Q: What does PBE+D3 give for β-silicon nitride [P6_3/m] (+1% biaxial strain in the (0001) plane)?
A: The theoretical band gap is 4.41 eV.
When unstrained Si3N4 (amorphous) is measured, the band gap is 5.0 eV (298 K).

Task: estimate the HSE06 result for tetragonal ordered In0.5Al0.5Sb [P-4m2] (-2.25% biaxial strain in the (001) plane, other dimensions held).
Answer: theoretical band gap 1.38 eV

Q: What does PBE give for cubic aluminium phosphide (+3.6% uniaxial strain along [110])?
A: The theoretical band gap is 1.37 eV.
Experiment gives unstrained AlP (zincblende, F-43m) a band gap of 2.45 eV (298 K, indirect).

Task: estimate the HSE06@PBE result for gallium(III) arsenide (+2% uniaxial strain along [111], other dimensions held).
Answer: theoretical band gap 1.03 eV
Experiment gives unstrained GaAs (F-43m) a band gap of 1.42 eV (298 K, direct).

Q: What does PBE+D3 give for monoclinic barium pernitride [C2/c]?
A: The theoretical band gap is 0.00 eV.

Q: What does PBE+D3 give for CdMgTe2 [P3m1]?
A: The theoretical band gap is 1.24 eV.

Task: estimate the r2SCAN result for trigonal ordered CdS0.5Se0.25Te0.25 [P3m1].
Answer: theoretical band gap 0.40 eV

Q: What does PBEsol give for rhombohedral ordered Al0.5Sc0.25In0.25N [R3m]?
A: The theoretical band gap is 1.50 eV.

Q: What does LDA give for trigonal Ba2SrSi6 [P-3m1]?
A: The theoretical band gap is 0.00 eV.

Task: estimate the HSE06@PBE result for a two-dimensional (2D) nanosheet of ordered In0.75Ga0.25Te.
Answer: theoretical band gap 1.82 eV

Q: What does r2SCAN give for monoclinic SnGe2Se3 [C2/m]?
A: The theoretical band gap is 0.00 eV.

Task: estimate the r2SCAN result for rhombohedral NaCrSe2 [R-3m] (+1% biaxial strain in the (0001) plane) (remark: doubtful).
Answer: theoretical band gap 1.00 eV

Q: What does LDA give for monoclinic cobalt metagermanate (no spin)?
A: The theoretical band gap is 0.00 eV.

Task: estimate the AM05 result for cubic zirconium mononitride [Fm-3m] (at 9 GPa).
Answer: theoretical band gap 0.00 eV
Experiment gives ZrN (NaCl type, Fm-3m) at ambient pressure a band gap of 0 eV (a metal, no gap).

Q: What does PBEsol give for monoclinic Li2NiTiS4 [P2/m] (+2% uniaxial strain along [001])?
A: The theoretical band gap is 0.00 eV.

Task: estimate the AM05 result for LaAlO3 [Imma] (+3.38% shear strain between [100] and [010]).
Answer: theoretical band gap 3.80 eV
Experiment gives unstrained LaAlO3 (perovskite) a band gap of 5.6 eV (d-state bandgap).

Task: estimate the PBEsol+D3 result for nantokite (cuprous chloride) (started as zinc blende).
Answer: theoretical band gap 0.24 eV
In the lab, CuCl (F-43m) shows a band gap of 3.3 eV (approximate).

Task: estimate the GW (G0W0 from PBE) result for HfCl4 [P2/c].
Answer: theoretical band gap 6.43 eV

Q: What does GW (G0W0 from LDA) give for CuAu-ordered Ga2AsP [P-4m2] (-4.5% biaxial strain in the (001) plane, other dimensions held)?
A: The theoretical band gap is 1.37 eV.
In experiments on unstrained Ga2AsP (alloy, F-43m), the band gap is 2.0 eV (300 K).

Task: estimate the r2SCAN result for trigonal ordered CuIn0.5Al0.5O2 [P-3m1] (+3% biaxial strain in the (10-10) plane).
Answer: theoretical band gap 0.77 eV

Task: estimate the HSE06@PBE result for monoclinic ordered Sn0.75Si0.25O2 [P2] (+3% uniaxial strain along [100]).
Answer: theoretical band gap 3.33 eV

Q: What does HSE06@PBE give for tetragonal LaYAl2O6 [I-42m]?
A: The theoretical band gap is 5.46 eV.

Task: estimate the GW (G0W0 from PBE) result for CsCl-type lithium chloride.
Answer: theoretical band gap 6.62 eV
In the lab, LiCl (rock-salt, Fm-3m) shows a band gap of 9.5 eV (approximate).

Q: What does PBE0 give for tetragonal SnSi2Ge3 [I-4m2]?
A: The theoretical band gap is 1.40 eV.

Task: estimate the HSE06@PBE result for monoclinic GaB5N4P2 [Cm].
Answer: theoretical band gap 1.62 eV

Q: What does HSE06@PBE give for Zn2GeSiN4 [P21]?
A: The theoretical band gap is 3.94 eV.

Q: What does r2SCAN0+D4 give for rhombohedral NaNdS2 [R-3m] (+1% biaxial strain in the (0001) plane, other dimensions held)?
A: The theoretical band gap is 4.19 eV.

Q: What does PBEsol give for hexagonal Co6ZrSnGe5 [P-6m2]?
A: The theoretical band gap is 0.00 eV.

Q: What does HSE06 give for trigonal Sn3Bi2 [P-3m1] (on the lattice of Pb3Bi2)?
A: The theoretical band gap is 0.00 eV.

Task: estimate the PBEsol result for hexagonal WAs [P6_3mc].
Answer: theoretical band gap 0.00 eV

Q: What does PBE give for a two-dimensional (2D) nanosheet of TaWS4 (+4.5% biaxial strain in its plane)?
A: The theoretical band gap is 0.00 eV.

Q: What does WC give for a two-dimensional (2D) nanosheet of ordered In0.5Ga0.5S0.5Se0.5?
A: The theoretical band gap is 1.94 eV.